SbAsO4 (space group I41/a) was studied in HSE06@PBE, where its theoretical band gap equals 3.16 eV.

CaAg2Ge2 (space group I4/mmm) (+1% uniaxial strain along [110]) was studied in DFT-r2SCAN (remark: without LO-TO splitting), where its highest zone-center phonon frequency equals 258 cm⁻¹.

Within PET-MAD-S 1.6 (machine-learned potential), Hf2TiZr6Ag3 (space group Cmmm) is found to have a bulk modulus of 91 GPa.

Within DFT-PBEsol, Cd3SSeTe (space group P3m1) is found to have a bulk modulus of 49 GPa.

Al9NbTi2 (space group Fmmm, No. 69) was studied in rev-vdW-DF2, where its theoretical band gap equals 0.00 eV.

PtZnTiMg (space group F-43m, No. 216) was studied in DFT-PBEsol, where its formation energy equals -0.58 eV per atom.

Zn2Au4CdMgBa2 (space group C222, No. 21) was studied in DFT-r2SCAN, where its bulk modulus equals 57 GPa.

Within PET-OMat-S (machine-learned potential), HfVGe4 (space group C2/m) is found to have a volume of 16.5 Å³ per atom.

Within DFT-HSE06, CdLi2GeSe2Te2 (space group Fmm2, No. 42) (remark: doubtful: two programs disagree under PBEsol) is found to have a lattice constant c of 12.10 Å.

Within DFT-r2SCAN, chalcopyrite ZnGeP2 (+1.12% shear deformation between [100] and [001]) is found to have an energy relative to the unstrained cell of 0.554 meV/atom and a shear stress of 0.797 GPa.

Within AM05, NiPt5 (space group P4/mmm, No. 123) is found to have a density of states within about 0.2 eV of the Fermi level of 1.741 states/eV per atom, a spin polarisation near the Fermi level of -7.38 % and a largest spin moment on one atom of 0.464 μB.

Within DFT-PBEsol, Al2TaC3 (space group P-3m1) (on the lattice of Zr2TaC3) is found to have a mean distance to the nearest neighbour of 2.251 Å and a mean distance from the Al site to its 6 nearest neighbours of 2.316 Å.

IrAlF6 (space group R-3) was studied in vdW-DF2, where its elastic constant C33 equals 112.7 GPa, its elastic constant C44 equals 66.85 GPa, its Poisson's ratio (Hill average) equals 0.208, its longitudinal speed of sound in a polycrystal equals 4.304 km/s, its transverse speed of sound in a polycrystal equals 2.614 km/s and its elastic Debye temperature equals 375.6 K.

Within PBEsol+DMFT, V2Ti2CN3 (space group Cmmm, No. 65) is found to have a largest lasting moment of a d shell in the paramagnet of 0.393 μB, a largest instantaneous moment of a d shell of 1.800 μB and a mass enhancement of the quasiparticles of 1.457.

AlLu (space group Pm-3m, No. 221) (-0.8% [001] uniaxial strain) was studied in DFT-HSE06 (remark: without LO-TO splitting), where its highest zone-center phonon frequency equals 234 cm⁻¹.

Within MACE-MPA-0 (machine-learned potential), NaSr2AcTe2Se2 (space group P2/m) is found to have a bulk modulus of 34 GPa.

Within CHGNet 0.3.0 (machine-learned potential), LiGaSeS (space group I212121) (+1.5% biaxial strain in the (001) plane, other dimensions held) (remark: without LO-TO splitting) is found to have a highest zone-center phonon frequency of 278 cm⁻¹.

Within DFT-r2SCAN, GaTi3 (space group Pmmn, No. 59) is found to have a volume of 16.2 Å³ per atom. Measurements on GaTi3 (P63/mmc) find a volume of 16.54 Å³/atom (diffraction).

Within DFT-r2SCAN, Al2InP3 (space group I-4m2, No. 119) ((001) biaxial strain, ε = +2%) is found to have a strain normal to the (001) plane of -2.107 %.

Within MS1, In3ZnBa (space group I4mm, No. 107) is found to have a volume of 27.3 Å³ per atom.

ZnPt3Ag2 (space group P4/mmm, No. 123) was studied in DFT-PBEsol, where its bulk modulus equals 194 GPa.

Within DFT-PBEsol, wurtzite CdSe (space group P63mc) (-1.5% biaxial strain in the (11-20) plane) is found to have an energy relative to the unstrained cell of 2.778 meV/atom and a mean in-plane stress, positive in tension of -0.972 GPa.

Within DFT-HSE06, L12 FeNi3 (space group Pm-3m, No. 221) (-1% [110] uniaxial strain) is found to have a theoretical band gap of 0.00 eV.

Within DFT-HSE06, ordered Mg0.25Cd0.75O (space group P-43m, No. 215) is found to have a theoretical band gap of 1.82 eV.